* Ag2UF6 (P-62m): HISS magnetic moment 0.22 μB per atom
* O6 Sn1 Ta2 (C2/m): MACE-MPA-0 (machine-learned potential) lowest optical phonon at the zone centre (negative if imaginary) -75.49 cm⁻¹
* Mg5 Se4 Te1 (Immm): DFT-PBEsol formation energy -1.16 eV per atom
* La4InGaN2 (P-6m2), on the lattice of Sc4InGaN2: PBEsol+SOC density of states within about 0.2 eV of the Fermi level 0.731 states/eV per atom
* MgZr7 (Immm): MACE-MPA-0 (machine-learned potential) shear modulus (Hill average) 33.87 GPa, Young's modulus (Hill average) 89.02 GPa, Poisson's ratio (Hill average) 0.314, longitudinal speed of sound in a polycrystal 4.604 km/s, transverse speed of sound in a polycrystal 2.397 km/s, elastic Debye temperature 279.4 K
* Ag1 Rh8 (I4/mmm): HSE12s calculated band gap 0.00 eV
* Nb9 V1 (P4/mmm): MACE-MPA-0 (machine-learned potential) formation energy 0.01 eV per atom
* C16H11N3 (P-1), P = 2 GPa: DFT-r2SCAN hole mass (harmonic mean over directions) 1.809 m_e
* L10 CoNi (P4/mmm), started as P4/mmm: LAK (remark: doubtful: it includes the strain energy of another functional's geometry) formation energy 0.01 eV per atom
* CaInAlSe4 (I-4), -1% biaxial strain in the (100) plane: DFT (LDA) hole mass (harmonic mean over directions) 1.124 m_e
* Ce4 Ge1 In2 Pt3 (Amm2): DFT-HSE06 formation energy -1.06 eV per atom
* Co2 Li1 Si1 (Fm-3m): vdW-DF density of states within about 0.2 eV of the Fermi level 0.613 states/eV per atom, mean Fermi velocity 3.702 10⁵ m/s
* Mo3 S12 W1 (Cm): rev-vdW-DF2 electron effective mass 1.16 electron masses
* CdI3 (C2), +2.4% biaxial strain in the (100) plane: DFT-HSE06 calculated band gap 2.81 eV
* Mo1 Ni2 S2 Se4 (P3m1), at the lattice parameters of V2MoS2Se4: vdW-DF-cx density of states within about 0.2 eV of the Fermi level 0.450 states/eV per atom
* delafossite YCuO2 (R-3m): DFT-r2SCAN shear modulus (Hill average) 36.57 GPa, Young's modulus (Hill average) 100.2 GPa, elastic constant C11 191.7 GPa, elastic constant C12 68.24 GPa, elastic constant C13 93.39 GPa
* As1 Mo1 (Cmcm), at the lattice parameters of NbAs: DFT-PBEsol density of states within about 0.4 eV of the Fermi level 0.787 states/eV per atom, shear modulus (Hill average) 48.07 GPa, Young's modulus (Hill average) 128.8 GPa, Poisson's ratio (Hill average) 0.340, longitudinal speed of sound in a polycrystal 4.844 km/s, transverse speed of sound in a polycrystal 2.383 km/s
* N1 Si1 Zr2 (Immm): DFT-PBEsol density of states within about 0.2 eV of the Fermi level 0.548 states/eV per atom, mean Fermi velocity 3.573 10⁵ m/s
* Sn3PbO8 (Pm), +1% biaxial strain in the (001) plane: CAM-B3LYP onset of strong absorption (10 per μm) 5.603 eV, reflectance at 589 nm 9.919 %, refractive index at 589 nm 1.919, extinction coefficient at 589 nm 0.000, refractive index at 193 nm 2.271, extinction coefficient at 193 nm 0.409
* Ba1 Bi1 N3 (Pm-3m), at the lattice parameters of BaBiO3: DFT-r2SCAN density of states within about 0.2 eV of the Fermi level 1.100 states/eV per atom, shear modulus (Hill average) 36.43 GPa, Young's modulus (Hill average) 97.46 GPa, elastic constant C11 221.2 GPa, elastic constant C12 39.60 GPa, elastic constant C44 17.60 GPa
* C6 Nb3 Ta2 Ti1 (P3m1): PET-MAD-S 1.6 (machine-learned potential) elastic constant C44 71.10 GPa, Poisson's ratio (Hill average) 0.346, longitudinal speed of sound in a polycrystal 6.294 km/s, transverse speed of sound in a polycrystal 3.051 km/s, elastic Debye temperature 424.4 K
* Hf3 Sn1 (Pm-3m): DFT-PBEsol density of states within about 0.2 eV of the Fermi level 0.950 states/eV per atom, mean Fermi velocity 3.099 10⁵ m/s
* Al1 Au6 (R-3), P = 20 GPa: optB86b-vdW volume 15.6 Å³ per atom
* wolframite-type MgWO4 (P2/c), -0.75% [100] uniaxial strain: PBE0@PBE calculated smallest direct gap 5.900 eV; vs measured: unstrained MgWO4 (P2/c): band gap = 4.95 eV (77 K, excitation threshold of thermally stimulated luminescence)